Computed values

Calculations on Ga2GeSe (space group I-42d, no. 122) with r²SCAN+rVV10, without spin-orbit coupling, over all directions yield a m_e* of 0.06 m₀.

With DFT-r2SCAN, we obtain for Rh7Pt2 (space group C2/m, no. 12) a second-highest principal plasma energy divided by the highest of 1, a solar absorptance of a flat surface of 16 %, a daylight transmittance at a film thickness of 10 nm of 11 %, a quasi-static Q_LSPR (−ε_1/ε_2) at 633 nm of 1.22, an optical reflectance for 633 nm light of 83 % and an absolute reflectance anisotropy between polarizations at 633 nm of 0 points.

Calculations on CaMgF4 (space group P2_1/c, no. 14) with DFT-r2SCAN yield a ΔH_f of -4.01 eV/atom.

Calculations on MgSn2As2 (space group R-3m) with Ziman's formula (on r²SCAN's electron-phonon coupling, with PBEsol's spin-orbit correction) yield a temperature coefficient of the phonon-limited resistivity at 300 K (r2SCAN, with any spin-orbit correction) of 0.350 % per K.

With DFT-HSE06, we obtain for CaAu2S2 (space group I4_1/amd, no. 141) a magnetic moment per atom of 0.00 Bohr magnetons per atom.

Calculations on pyrochlore Y2Hf2O7 (space group Fd-3m, no. 227) with r²SCAN+rVV10 yield a mean atomic volume of 12.9 A^3/atom.

Calculations on BaBi2O4 (space group C2/m, no. 12) with r²SCAN+rVV10 yield a calculated min. direct gap of 3.07 eV.

Calculations on MgSn(BO3)2 (space group R-3) with r²SCAN+rVV10 yield a ΔH_f of -2.57 eV/atom.

Calculations on Li4Ni(PO4)2 (space group P2_1/c, no. 14) with r²SCAN+U yield a mean free path at which the normalized cumulative κ_ph reaches 0.5 at 300 K in r²SCAN+U BTE calculations of 9.0 nm and a relative weight of four-phonon processes in the scattering of heat-conducting phonons at 300 K (r2SCAN+U Boltzmann transport) of 19.0 %.

With phonons at Γ and the response to a field (r²SCAN), we obtain for Ca3N2 (space group R-3c, no. 167) a static dielectric constant used in AMSET of 15.5 and an effective polar optical phonon energy ħω_po of 61 meV.

Calculations on the Ca2LaRuO6 (010) surface (space group Pc, no. 7) with DFT-r2SCAN yield a surface energy γ of 1.14 J m-2.

Calculations on La2Sn2O7 (space group Fd-3m) with DD-r²SCANH with spin-orbit coupling yield a DD-r²SCANH direct–fundamental gap difference E_g,dir − E_g of 0.00 eV.

Calculations on Nb6Co7 μ phase with r²SCAN+rVV10 yield a maximum local magnetic moment of 1.89 Bohr magnetons, a magnetic polarization J of 0.00 T, a Fermi-level spin polarization magnitude of 0.00 % and an energy change from FM to the most stable non-FM ordering of -5 meV per magnetic atom.

With DFT-r2SCAN, we obtain for VNiAs (space group Pnma, no. 62) a G of 77 GPa and a tensile modulus of 198 GPa.

Calculations on chalcopyrite CuGaTe2 (temperature: 600, carriers: electrons, doping: 19) with phonons at Γ and the response to a field (r²SCAN+rVV10) yield a static dielectric constant used in AMSET of 13.3 and an effective polar optical phonon energy ħω_po of 25 meV.

With DFT-r2SCAN, we obtain for half-Heusler YPdBi a magnetic moment per atom of 0.00 Bohr magnetons per atom.

Calculations on Bi16O25 (space group I-42m, no. 121) with r²SCAN+rVV10 yield a crystallographic density D_x of 9.35 g/cm^3, an E_compound − E_competing phases of 47 meV per atom and a crystal binding energy relative to isolated atoms of 4.01 eV/atom.

With DFT-r2SCAN, we obtain for GaIrO4 (space group I4_1md, no. 109) a crystallographic density D_x of 8.72 g/cm^3, an E_compound − E_competing phases of -7 meV per atom, a crystal binding energy relative to isolated atoms of 4.88 eV/atom and a D(E_F) of 0.11 per eV per atom.

With derived from AMSET without the carriers' screening of phonons (r²SCAN's bands fitted to HSE06's, with spin-orbit coupling), and from the phonons' Boltzmann equation (r²SCAN), we obtain for Zn2GeSiN4 (space group P2_1, no. 4) an n-type zT_max at 600 K with κ_lat extrapolated from 300 K of 0.0089.

Calculations on Al3O3N (space group R-3m, no. 166) with DFT-r2SCAN yield a magnetic moment per atom of 0.00 Bohr magnetons per atom.

Calculations on CaPb3Te4 (space group Cmmm, no. 65) (temperature: 600, carriers: holes, doping: 19) with AMSET, without screening, in r²SCAN with spin-orbit coupling yield a μ_p at 600 K from AMSET of 38 cm²/(V s), a Seebeck coefficient calculated with AMSET at 600 K and a hole concentration of 10¹⁹ cm⁻³ of 276 μV K⁻¹ and a maximum p-type power factor at 600 K from AMSET of 9.8 μW/(cm K²).

Calculations on the Ba3RhO5 (011) surface (space group Immm, no. 71) with DFT-r2SCAN yield an E_vac − E_F of 2.05 eV.

With DFT-r2SCAN, we obtain for the Zr3CN2 (10-12) surface (space group P-3m1, no. 164) an E_vac − E_F of 2.48 eV.

With DFT-HSE06, we obtain for orthorhombic perovskite NdInO3 (remark: 4f levels left out) a calculated min. direct gap of 4.24 eV and a calculated E_g^SOC of 4.23 eV. When it is measured, the optical gap is 4.13 eV (powder, diffuse reflectance).

Calculations on Rb2TeO3 (space group C2/m) with DFT-HSE06 yield a calculated VBM–CBM gap of 4.84 eV.

With DFT-r2SCAN, we obtain for the L10 FeNi (101) surface an E_vac − E_F of 4.90 eV.

Calculations on YPtF7 (space group P2_1/c, no. 14) with r²SCAN0 yield a magnetic moment per atom of 0.00 Bohr magnetons per atom.

With Boltzmann equation in r²SCAN, we obtain for Sc2(CN2)3 (space group R-3c, no. 167) a relative coherence contribution to the lattice thermal conductivity at 300 K (BTE, r2SCAN) of 10.51 %, an anisotropy factor κ_lat(max)/κ_lat(min) at T = 300 K from the BTE with the r2SCAN meta-GGA of 1.45, a lattice thermal conductivity along the least conductive direction at 300 K (BTE, r2SCAN) of 3.96 W/mK, a mean relative phonon linewidth at 300 K (BTE, r2SCAN) of 2.13 % and a mean phonon thermal conductivity at 300 K calculated with the r2SCAN functional of 4.56 W/mK.

Calculations on the Y7Cu2Te2 (001) surface (space group Imm2, no. 44) with r²SCAN+rVV10 yield a surface energy γ of 1.04 J m-2.

With r²SCAN, with independent particles, we obtain for Nb5Ge3B (space group P63/mcm) an imaginary refractive index k of the film at 365 nm of 2.38 and an optical constant n of the film at a wavelength of 365 nm of 2.90.

With DFT-HSE06, we obtain for Al4TiO8 (space group C2/m, no. 12) a calculated min. direct gap of 4.19 eV.

With DFT-r2SCAN, we obtain for thiospinel CuIr2S4 a K_0 of 125 GPa.